DFT results

Formula & Symmetry & System & observed & Method & Remark & Volume [Å³ per atom] \\
\hline
monoclinic Mo$_3$SSe$_5$ & Cm, monoclinic & - & - & rev-vdW-DF2 & - & 20 \\
orthorhombic Co$_5$Ni$_7$ & Cmmm, orthorhombic & - & - & HSE06 & - & 11 \\
tetragonal CaPt$_2$GaSi & P4/nmm, tetragonal & - & - & PBEsol & - & 18 \\
cubic CuCr$_4$AlSe$_8$ & F$\bar{4}$3m, cubic & ε_[110] = -2%, uniaxial & - & PET-OMat-S (machine-learned potential) & - & 21 \\
rhombohedral Ti$_2$Mo$_2$C$_3$ & R$\bar{3}$m, rhombohedral & - & - & r²SCAN+D3(BJ) & - & 11 \\
Cd8SSe2Te5 & Pmm2 & - & - & PET-OMAD-S+D3(BJ) (machine-learned potential) & - & 30 \\
tetragonal mercurous fluoride & I4/mmm, tetragonal & - & volume 18.25 Å³/atom (diffraction) & rev-vdW-DF2 & - & 19 \\
A15 Cr$_3$Pt & - & - & volume 13.03 Å³/atom (diffraction) & HISS & doubtful: a missing or small moment may come from starting with too little spin, or none & 12 \\